Ag2Ni5 in I4/mmm, no. 139
functional: EAM (force field)
C44: 66.28 GPa
Poisson's ratio (Voigt–Reuss–Hill average): 0.343
longitudinal wave velocity of the polycrystalline aggregate: 4.214 km/s
aggregate shear-wave velocity VS: 2.061 km/s
Debye temperature ΘD from the average sound velocity: 293.8 K

ScHfTaO6 in P-31c
functional: rev-vdW-DF2
calculated bandgap energy: 3.55 eV

AuVF6 in R-3, no. 148
functional: PBEsol
remark: doubtful
reciprocal of the direction-averaged inverse hole effective mass: 1.215 mₑ

antimony(III) telluride in P-3m1, no. 164
functional: rev-vdW-DF2
V/N: 33.5 A^3/atom
expt.: Sb2Te3 (R-3m): volume = 31.24 Å³/atom (diffraction)

LiAgIn2Sn2Se8 in Imm2
functional: AM05
remark: doubtful: it includes the strain energy of another functional's geometry
ΔHf: -0.52 eV per atom

YCoIn5 in P4/mmm
functional: PET-OMat-S (machine-learned potential)
V/N: 22.6 A^3/atom

Y5Cu4Ga in P4/mmm, no. 123, uniaxial strain ε = +2.4% along [001]
functional: r2SCAN
length of lattice vector a: 3.462 Å
c: 17.88 Å
crystallographic density Dx: 5.957 g cm⁻³
average nearest-neighbor distance: 3.021 Å
shortest Cu–neighbor distance in the first coordination shell: 3.009 Å
longest Cu bond length in the first coordination shell: 3.020 Å

BaSrMg5Hg5 in Pmmm, no. 47
functional: WC
density of electronic states g(E) within roughly 0.4 eV on either side of the Fermi level: 0.512 states/eV per atom

Li5MnPt6 in Immm, no. 71, spin polarization neglected
functional: HSE06
remark: doubtful: it includes the strain energy of another functional's geometry
ΔE vs. FM start: 3440 meV per Mn atom

CrPt2 in Cm, on the lattice of CrIr2
functional: PBEsol+DMFT
calculated bandgap energy: 0.00 eV

MgRuAl in Amm2
functional: PET-MAD-S 1.6 (machine-learned potential)
ΔHf: -0.33 eV per atom

ordered MgSe0.125Te0.875 in Fmm2, no. 42
functional: r2SCAN
conduction-band effective mass: 0.22 mₑ